Computed values

Within PBEsol, dhcp Ag is found to have a θD from the mean sound velocity of 239.6 K. In experiments on Ag (Fm-3m), the Debye temperature is 220 K (approximate, rounded value).
Within PBEsol, antifluorite Rb2Se in Fm-3m (+2.4% biaxial strain in the (001) plane, other dimensions held) (remark: doubtful) is found to have a hole effective mass mh* harmonically averaged over directions of 2.471 m₀.
Within PBEsol, hcp La in P63/mmc is found to have an average DOS within approximately ±0.2 eV of the Fermi level of 1.831 states/eV per atom and an average vF of 3.395 10⁵ m/s.
Within HSE06@PBE, KF in Fm-3m is found to have a calculated Eg of 8.4 eV. When it is measured, the band gap is 10.9 eV.
Within SevenNet-l3i5 (machine-learned potential), CaF2-type PtAl2 (+2.4% biaxial strain parallel to (110)) is found to have a strain energy Es of 3.216 meV per atom and a direction-averaged in-plane stress σip (positive for tension) of 1.054 GPa.
zinc-blende SnGe (+1.6% biaxial strain parallel to (001)) was studied in PBEsol, where its incompressibility equals 49 GPa.
Within LDA, Ti2VC2N in I4mm is found to have a mean atomic volume of 9 Å³ per atom.
Within MACE-MPA-0 (machine-learned potential), WMoCSi in P3m1 is found to have a c44 of 88.05 GPa, a Poisson's ratio (Hill) of 0.335, a longitudinal wave speed cL in a polycrystal of 5.710 km/s, a transverse wave speed cT in a polycrystalline solid of 2.843 km/s and a θD from the mean sound velocity of 409.6 K.
Within PBEsol, rhombohedral LaAlO3 in R-3c (+1% biaxial strain in the (0001) plane) is found to have a calculated minimum direct band gap of 3.985 eV. Measurements on unstrained LaAlO3 (perovskite, R-3c) find a band gap of 5.6 eV.
CuAu-ordered GaAlN2 was studied in LDA, where its calculated Eg equals 3.0 eV.
RuIr in P4/mmm was studied in r²SCAN, where its phonon-limited basal-plane resistivity at 300 K equals 6.515 μΩ·cm, its phonon-induced electrical resistivity in the c direction at 300 K equals 6.493 μΩ·cm, its electron-phonon coupling parameter equals 0.540 and its mean free path of electrons at 300 K equals 6.686 nm.
ScInN2 in R-3m was studied in LDA (remark: without LO-TO splitting), where its highest Γ-point phonon frequency equals 598 cm-1.
Within PBEsol, MgGeN2 in R-3m is found to have a lowest zone-centre optic mode frequency (negative when imaginary) of 213.3 cm-1.
calcite-type GaBO3 in R-3c was studied in PET-MAD-S 1.6 (machine-learned potential), where its orientation-averaged phonon thermal conductivity at 300 K equals 15.25 W/mK, its κL (⊥ c, 300 K) equals 14.70 W/mK, its c-axis lattice thermal conductivity at 300 K equals 16.34 W/mK and its direction-averaged lattice contribution to the thermal conductivity at 300 K with every element isotopically pure equals 15.54 W/mK.
Within LDA, cubic LiI is found to have a mean atomic volume of 24 Å³ per atom. In the lab, it shows a volume of 27.00 Å³/atom (diffraction).
Within LDA, Zr in Fm-3m is found to have an average DOS within approximately ±0.2 eV of the Fermi level of 1.366 states/eV per atom and an average vF of 5.320 10⁵ m/s.